Computed values

Calculations on eta-AuSn4 in Ccce with MACE-MPA-0 (machine-learned potential) yield a formation energy per atom of -0.08 eV atom⁻¹. In experiments on AuSn4 (Aea2), the formation enthalpy is -39.5 kJ/mol (by solution calorimetry).
Calculations on hexagonal SrCd2Al3 in P6/mmm with optB88-vdW yield a formation energy per atom of -0.14 eV atom⁻¹.
With PET-OMat-S+D3(BJ) (machine-learned potential), we obtain for tetragonal Al5P2Sb3 in I-4m2 a formation energy per atom of -0.21 eV atom⁻¹.
With r2SCAN, we obtain for hexagonal FrInTe2 in P63/mmc a formation energy per atom of -0.73 eV atom⁻¹.
With PBEsol+D3, we obtain for In2SeS in Cm (remark: doubtful: it includes the strain energy of another functional's geometry) a formation energy per atom of -0.56 eV atom⁻¹.
Calculations on trigonal Ca2SeH2 in P-3m1 with MACE-MPA-0 (machine-learned potential) yield a formation energy per atom of -1.16 eV atom⁻¹.
With r²SCAN+rVV10, we obtain for rhombohedral FeSnF6 in R-3 a formation energy per atom of -2.60 eV atom⁻¹.
Calculations on BiSb3Te6 in Pm with PET-OMAD-S+D3(BJ) (machine-learned potential) yield a formation energy per atom of -0.15 eV atom⁻¹.
Calculations on Nb2OsNiSn2 in I-42d with MS1 (remark: doubtful: it includes the strain energy of another functional's geometry) yield a formation energy per atom of -0.31 eV atom⁻¹.
With r²SCAN+SOC, we obtain for monoclinic YSbS3 in P21/m a formation energy per atom of -1.34 eV atom⁻¹.
Calculations on hexagonal Nb4WCN4 in P-6m2 with PET-OMat-S (machine-learned potential) yield a formation energy per atom of -0.81 eV atom⁻¹.
Calculations on orthorhombic Hg3ZnSeTe3 in Pmm2 with PET-OMAD-S (machine-learned potential) yield a formation energy per atom of -0.21 eV atom⁻¹.
With optB88-vdW, we obtain for orthorhombic titanium(IV) phosphide in Pnma (remark: doubtful: it includes the strain energy of another functional's geometry) a formation energy per atom of -0.90 eV atom⁻¹.
Calculations on cubic Pt6GaSb in Fm-3m with r²SCAN+SOC yield a formation energy per atom of -0.27 eV atom⁻¹.
With LDA, we obtain for cubic Ir2CuAl in Fm-3m a formation energy per atom of -0.37 eV atom⁻¹.
With r2SCAN, we obtain for rhombohedral Li4CuBr5 in R3m a formation energy per atom of -1.55 eV atom⁻¹.
With RPA@r²SCAN, we obtain for VTaNb in P3m1 (remark: doubtful: it includes the strain energy of another functional's geometry) a formation energy per atom of 0.06 eV atom⁻¹.
With r2SCAN, we obtain for tetragonal Ca2GaSn in P4/mmm a formation energy per atom of -0.57 eV atom⁻¹.
Calculations on orthorhombic V6Al2C in Immm with vdW-DF3-opt1 yield a formation energy per atom of -0.28 eV atom⁻¹.
Calculations on orthorhombic barium metavanadate in C222 with PBEsol yield a formation energy per atom of -2.67 eV atom⁻¹. Experimentally, it has a formation enthalpy of -2280 kJ/mol (298 K, thermochemical tables).
Calculations on trigonal TaWS2Te2 in P3m1 with HSE06 (remark: doubtful: it includes the strain energy of another functional's geometry) yield a formation energy per atom of -0.58 eV atom⁻¹.
Calculations on cubic Tl2SCl6 in Fm-3m with r2SCAN yield a formation energy per atom of -0.70 eV atom⁻¹.
With SCAN+rVV10, we obtain for Rb2AgInI4 in P2/m a formation energy per atom of -1.13 eV atom⁻¹.
Calculations on monoclinic HfSn2Se6 in C2/m with vdW-DF2 yield a formation energy per atom of -0.58 eV atom⁻¹.